- tetragonal Zn2CdHgS4 (No. 111): PET-OMat-S (machine-learned potential) atomic volume 23 A^3/atom
- rhombohedral CaLa2ZrO6 (No. 146): DFT (PBEsol) atomic volume 15 A^3/atom
- tetragonal Cd2BaP2 (No. 139): PET-OMAD-S (machine-learned potential) atomic volume 24 A^3/atom
- monoclinic PbZn4Te3Se2 (No. 12): HSE06 hybrid DFT atomic volume 24 A^3/atom
- rhombohedral Cs2K2ZnBi2 (No. 166): DFT-LDA atomic volume 44 A^3/atom
- tetragonal SrPbP (No. 129), P = 3 GPa: PET-MAD-S 1.6 (machine-learned potential) atomic volume 28 A^3/atom
- rhombohedral Mg2NH (No. 166): vdW-DF3-opt1 atomic volume 11 A^3/atom
- orthorhombic ZrNiSi (No. 74): rev-vdW-DF2 atomic volume 14 A^3/atom
- orthorhombic NiAgC4N4 (No. 63): r2SCAN+rVV10 atomic volume 16 A^3/atom
- La2PtSe (R-3m): MACE-MPA-0 (machine-learned potential) atomic volume 29 A^3/atom
- WSnO4 (Cmmm): DFT (PBEsol) atomic volume 12 A^3/atom [experiment: WSnO4 (Pnna): volume 13.65 Å³/atom (diffraction)]
- trigonal ordered In0.75Al0.25As (No. 156), under biaxial strain of +1.5% in the (0001) plane: DFT-LDA atomic volume 27 A^3/atom